Calculated properties

InPd$_{2}$P (#31) by MS2 => density of electronic states g(E) within roughly 0.2 eV on either side of the Fermi level 0.266 states/eV per atom
MoNb (#65) by PBE+D2 => calculated energy gap 0.00 eV
NbTiC (#156) by PBE => calculated energy gap 0.00 eV
Ti5MoIr6 (Pm), -1.5% biaxial strain in the (010) plane by PBEsol => unit cell dimension a 5.326 Å, unit-cell edge length b 4.490 Å, unit-cell parameter c 7.309 Å, crystal density 14.27 g cm⁻³, average nearest-neighbour interatomic distance 2.581 Å, shortest Mo–neighbor distance in the first coordination shell 2.584 Å
Hf2Al3C4 (P63/mmc), on the lattice of Ti2Al3C4 by PBE => average nearest-neighbour interatomic distance 2.044 Å, ⟨d$_{NN}$⟩ (Hf site, 6-fold coordination) 2.323 Å
Mn$_{2}$NCl (#156) by RPBE => density of electronic states g(E) within roughly 0.2 eV on either side of the Fermi level 0.751 states/eV per atom, average Fermi velocity 1.843 10⁵ m/s, spin polarization near the Fermi level 37.08 %, highest spin magnetic moment among all atomic sites 2.787 Bohr magnetons
MnCrS$_{4}$ (#65) by PET-OMat-S (machine-learned potential) (remark: not the ground state) => lowest zone-center optical phonon frequency (negative if imaginary) -160.4 cm⁻¹
Cd$_{3}$P$_{2}$ (cadmium phosphide) (#224) by r2SCAN => crystal density 5.561 g cm⁻³, average nearest-neighbour interatomic distance 2.685 Å, unit cell dimension a 6.200 Å, ⟨d$_{NN}$⟩ (Cd site, 4-fold coordination) 2.685 Å; vs experiment: a = 6.06 Å (diffraction); Cd3P2 (P42/nmc): density 5.6 g/cm³ (300 K, X-ray)
CdI2-type hafnium diselenide, at 2 gigapascals by B3LYP => calculated energy gap 1.44 eV; vs experiment: HfSe2 (P-3m1) at ambient pressure: band gap 1.1 eV
CrCdSSe (#160) by PBEsol => density of electronic states g(E) within roughly 0.4 eV on either side of the Fermi level 0.338 states/eV per atom, highest spin magnetic moment among all atomic sites 3.014 Bohr magnetons
Cd2Ta2O7 (Fd-3m), +3% uniaxial strain along [110], other dimensions held by MACE-MPA-0 (machine-learned potential) => strain energy E$_{s}$ 9.750 meV per atom, uniaxial stress (tension positive) 7.599 GPa
Ag$_{7}$InO$_{4}$ (#12) by SevenNet-l3i5 (machine-learned potential) (remark: doubtful: it relaxed to a cell whose proportions differ from the given one's by over 8%) => volume per atom 18.9 Å³/atom
Co$_{3}$RuSi$_{8}$ (#12) by rSCAN => density of electronic states g(E) within roughly 0.4 eV on either side of the Fermi level 0.383 states/eV per atom
ordered Na$_{0.5}$Li$_{0.5}$H (#123) by PBEsol (remark: without LO-TO splitting) => highest optical phonon frequency at Γ 1012 cm⁻¹
GaIn$_{4}$Sb$_{2}$As$_{3}$ (#160) by vdW-DF-C09 => volume per atom 30.4 Å³/atom
pyrite-type titanium dioxide (#205), at 3 gigapascals by PBEsol => volume per atom 9.4 Å³/atom; vs experiment: TiO2 (P42/mnm) at ambient pressure: volume 10.41 Å³/atom (diffraction)